First-principles data

DFT-r2SCAN predicts that CaMgF4 (space group P4/mmm) (remark: doubtful: the cell is unstable against strain in DFT) has an elastic constant C11 of 158.6 GPa, an elastic constant C12 of 98.58 GPa, an elastic constant C13 of 47.88 GPa, an elastic constant C33 of 233.5 GPa and an elastic constant C44 of -76.13 GPa.

DFT-PBE gives NaHTeO4 (space group P21/c) a formation energy of -1.10 eV/atom.

DFT-PBE gives CuInW2O8 (space group P2) a shear modulus (Hill average) of 44.06 GPa, a Young's modulus (Hill average) of 118.2 GPa, a Poisson's ratio (Hill average) of 0.341, a longitudinal speed of sound in a polycrystal of 4.867 km/s and a transverse speed of sound in a polycrystal of 2.392 km/s.

PBE+U predicts that Cr2 Mg4 O7 (space group Cmce) has a net magnetic moment of 0.00 μB/atom.

MACE-MPA-0 (machine-learned potential) predicts that La2GaAlO6 (space group P4/mmm) has a lowest optical phonon at the zone centre (negative if imaginary) of 62.38 cm⁻¹.

PBE+D4 predicts that ordered HgSe$_{0.5}$Te$_{0.5}$ (space group P$\bar{4}$m2) (remark: without LO-TO splitting) has a highest zone-center phonon frequency of 149 cm-1.

r²SCAN+D3(BJ) predicts that ordered Hf$_{0.25}$Ti$_{0.75}$S$_{2}$ (space group Cm) has a hole mass (harmonic mean over directions) of 0.920 m_e.

DFT-PBE gives Ba1 Ga4 Ti1 (space group P6/mmm) (remark: doubtful: it includes the strain energy of another functional's geometry) a formation energy of -0.29 eV/atom.

PBE+D3 gives S3 Sb2 (space group R$\bar{3}$m) a calculated smallest direct gap of 0.203 eV. In the lab, S3 Sb2 (Pnma) shows a smallest direct gap of 1.72 eV (single crystal, optical absorption).

EAM (force field) predicts that Al2 Cu1 Ni1 (space group R3m) (remark: doubtful: it relaxed to a cell whose proportions differ from the given one's by over 8%) has a bulk modulus of 81 GPa.

DFT-PBE gives Cu1 O8 Rh4 Zn1 (space group F$\bar{4}$3m) (-3.6% biaxial strain in the (111) plane, other dimensions held) (remark: doubtful) a mean in-plane stress, positive in tension of -15.59 GPa.

PBE+D3(BJ) gives Bi1 Br1 O1 (space group P4/nmm) (on the lattice of BiOCl) a lowest optical phonon at the zone centre (negative if imaginary) of 76.39 cm⁻¹, a mean electronic relative permittivity of 7.597, a long-wavelength refractive index (mean over directions) of 2.756 and a birefringence (extraordinary less ordinary index) of -0.235. When Bi1 Br1 O1 (layered Bi1 Br1 O1, P4/nmm) is measured, the refractive index is 2.2 (nanostructure, at 1550 nm, in the basal plane, spectral ellipsometry).

MACE-MPA-0 (machine-learned potential) predicts that I1 K1 (space group P6$_{3}$/mmc) (at 3 GPa) (remark: without LO-TO splitting) has a highest zone-center phonon frequency of 163 cm-1. In experiments on I1 K1 (Fm-3m), the highest zone-centre phonon is 101 cm⁻¹ (film, far-infrared transmission).

SevenNet-0 (machine-learned potential) gives alpha-cristobalite SiO$_{2}$ (space group P4$_{1}$2$_{1}$2) (-0.5% uniaxial strain along [001]) a volume of 15.3 Å³/atom. When unstrained SiO2 (P41212) is measured, the volume is 14.27 Å³/atom (296 K, diffraction).

optB88-vdW gives Ca1 Se4 Sn2 Zn1 (space group P4mm) (at 2 GPa) a density of states within about 0.2 eV of the Fermi level of 0.236 states/eV per atom.

DFT-r2SCAN predicts that Co1 Rh1 (space group P$\bar{6}$m2) has a calculated band gap of 0.00 eV.

DFT-PBE gives Hf1 S8 Sn1 Zr2 (space group C2/m) (on the lattice of HfTi2SnS8) a mean distance to the nearest neighbour of 2.543 Å and a mean distance from the Zr site to its 6 nearest neighbours of 2.550 Å.

PET-OMAD-S+D3(BJ) (machine-learned potential) predicts that HfSi2O6 (space group C222) has a volume of 16.8 Å³/atom.

DFT (LDA) gives Mo3 S5 Se3 W1 (space group Pm) (+4.5% shear strain between [010] and [001]) a calculated band gap of 0.67 eV.

SevenNet-0 (machine-learned potential) predicts that Cd1 O6 Sc2 Zn2 (space group R3m) has an elastic constant C44 of 31.55 GPa.

DFT-PBEsol predicts that Bi1 Tl1 (space group Pm$\bar{3}$m) has a lattice constant a of 3.882 Å, a density of 11.73 g/cm³ and a mean distance to the nearest neighbour of 3.362 Å. In the lab, it shows a = 3.99 Å (CsCl type (B2)).

DFT-PBEsol gives As4 B2 Ba3 (space group P2$_{1}$2$_{1}$2$_{1}$) a volume of 30.2 Å³/atom.

GW (G₀W₀@PBE) gives ordered Ga$_{0.5}$Al$_{0.5}$As (space group P3m1) a calculated smallest direct gap of 1.306 eV.

DFT-PBE gives Ge1 Hf1 O8 Si1 Zr1 (space group Cm) (remark: doubtful) a mean electron effective mass of 1.03 m_e.